compound  space group  system  observed  functional  remark  result
C  Fd-3m  -  hole mass = 1.1 m_e (diamond, single crystal, effective mass from Hall data, natural p-type, Hall measurements)  PBE+D3  -  hole mass (harmonic mean over directions) 0.347 m_e
Zn4Hg2SeSTe4  C2  on the lattice of Cd4Hg2SeSTe4  -  DFT-HSE06  -  calculated band gap 0.69 eV
Al3Ni2Co  P21/m, #11  -  -  DFT-PBEsol  -  lattice constant a 4.935 Å; lattice constant b 4.019 Å; lattice constant c 7.009 Å; density 6.146 g/cm³; mean distance to the nearest neighbour 2.453 Å; β of the conventional cell 90.37 °
NbScMg2O6  P4/mmm, #123  -  -  mBJ  -  calculated band gap 2.49 eV
Ni3Pd2  C2/m, #12  nonmagnetic calculation  -  WC  -  volume 12.2 Å³ per atom
Cs2TeBrF6  Fm-3m, #225  -  -  PET-MAD-S 1.6 (machine-learned potential)  -  volume 25.0 Å³ per atom
InMn2NaS4  I-42m, #121  -  -  PBE+U  -  magnetic moment 0.00 μB per atom
TaWCN  Pmn21  -  -  revPBE  -  density of states within about 0.2 eV of the Fermi level 0.088 states/eV per atom
Pd3Co5  C2/m, #12  -  -  PET-OMat-S (machine-learned potential)  -  shear modulus (Hill average) 78.75 GPa; Young's modulus (Hill average) 204.2 GPa; Poisson's ratio (Hill average) 0.297; longitudinal speed of sound in a polycrystal 5.218 km/s; transverse speed of sound in a polycrystal 2.806 km/s; elastic Debye temperature 399.3 K
PbMnS2  C2/m, #12  -  -  DFT-PBE  -  mean distance from the Pb site to its 6 nearest neighbours 2.975 Å
Ni5Pt3CoFe3  Pmm2, #25  ε_biax = +3% in the (001) plane  -  DFT-r2SCAN  -  density of states within about 0.4 eV of the Fermi level 0.610 states/eV per atom; spin polarisation near the Fermi level -54.68 %; largest spin moment on one atom 3.293 μB
Bi5SbSeTe8  -  sheet  -  HSE06@PBE  -  calculated smallest direct gap 1.450 eV
CO2  P42/mnm, #136  -  CO2 (solid, Pa-3): density = 1.54 g/cm³ (194.7 K, initial density of shock-experiment sample)  DFT-PBE  -  density 2.334 g/cm³; mean distance to the nearest neighbour 1.469 Å; lattice constant a 5.402 Å; lattice constant c 2.147 Å; shortest distance from C to another atom 1.469 Å
W2NiCuAl4  P4/mmm  -0.8% biaxial strain in the (001) plane  -  PET-OMat-S (machine-learned potential)  -  energy relative to the unstrained cell 2.182 meV/atom; mean in-plane stress, positive in tension -2.656 GPa
LuGaO3  R-3, #148  -  -  DFT-PBE  -  volume 11.8 Å³ per atom
KHClF  Ima2, #46  -  -  DFT-PBEsol  -  density 2.059 g/cm³; mean distance to the nearest neighbour 1.659 Å; lattice constant a 7.482 Å; lattice constant b 6.423 Å; lattice constant c 6.347 Å; mean distance from the K site to its 12 nearest neighbours 3.179 Å
MnMgSSe  Pmm2, #25  using the MgZnSSe cell parameters  -  DFT-PBE  -  largest spin moment on one atom 4.107 μB
Zr3HfO8  Amm2, #38  +0.75% uniaxial deformation along [010]  -  CHGNet 0.3.0+D3(BJ) (machine-learned potential)  -  energy relative to the unstrained cell 0.319 meV/atom; uniaxial stress, positive in tension 1.242 GPa
Pt2SSe2Te  -  2D sheet  -  PBE+D3(BJ)  doubtful  ionization energy 5.04 eV
CdPTe3  C2/m, #12  ε_biax = -3% in the (001) plane  -  PBE+D3(BJ)  -  calculated band gap 0.15 eV
TiZrO4  I-4m2, #119  using the HfZrO4 cell parameters  unstrained TiZrO4 (alloy, Pbcn): band gap = 3.65 eV (diffuse reflectance at room temperature)  DFT-HSE06  -  calculated band gap 3.60 eV
TaTiSiGe  Pmmn, #59  -  -  DFT-r2SCAN  -  lattice constant a 3.601 Å; lattice constant b 4.632 Å; lattice constant c 7.526 Å; density 8.719 g/cm³; mean distance to the nearest neighbour 2.568 Å; shortest distance from Si to its first shell of neighbours 2.533 Å
Si2GeSn  P3m1, #156  ε_biax = +2.4% in the (10-10) plane  -  SCAN  -  density of states within about 0.2 eV of the Fermi level 0.026 states/eV per atom
SiGe  Ama2, #40  -2% uniaxial deformation along [010]  -  MACE-MPA-0 (machine-learned potential)  -  energy relative to the unstrained cell 2.189 meV/atom; uniaxial stress, positive in tension -1.581 GPa
Ga4In4SSe7  P3m1, #156  ε_biax = +0.75% in the (0001) plane  -  r²SCAN+D3(BJ)  -  volume 26.9 Å³ per atom
zinc-blende GaBi  F-43m  at 1 GPa  -  DFT-PBE  -  calculated band gap 0.00 eV
TiWCP  R3m  +1.2% biaxial strain in the (10-10) plane  -  PET-MAD-S 1.6 (machine-learned potential)  -  energy relative to the unstrained cell 4.406 meV/atom; mean in-plane stress, positive in tension 4.451 GPa
Ti2ZrHfN4  Pmm2, #25  -  -  DFT-PBE  -  density of states within about 0.2 eV of the Fermi level 0.275 states/eV per atom
Mn4SiGe3  R3, #146  ε_biax = +1.5% in the (11-20) plane  -  DFT-PBE  -  magnetic moment 0.98 μB per atom
Ti2LaNaO6  Cmmm, #65  -  -  DFT-r2SCAN  -  formation energy -3.32 eV per atom
NiPtGeSi  Pmn21, #31  +1.6% uniaxial deformation along [001]  -  DFT-PBEsol  -  density of states within about 0.2 eV of the Fermi level 0.279 states/eV per atom; energy relative to the unstrained cell 1.750 meV/atom; uniaxial stress, positive in tension 2.426 GPa
AcCl3  P63/m, #176  using the AcBr3 cell parameters  -  DFT-PBEsol  -  lowest optical phonon at the zone centre (negative if imaginary) 54.50 cm⁻¹; mean electronic relative permittivity 3.209; long-wavelength refractive index (mean over directions) 1.791; birefringence (extraordinary less ordinary index) 0.094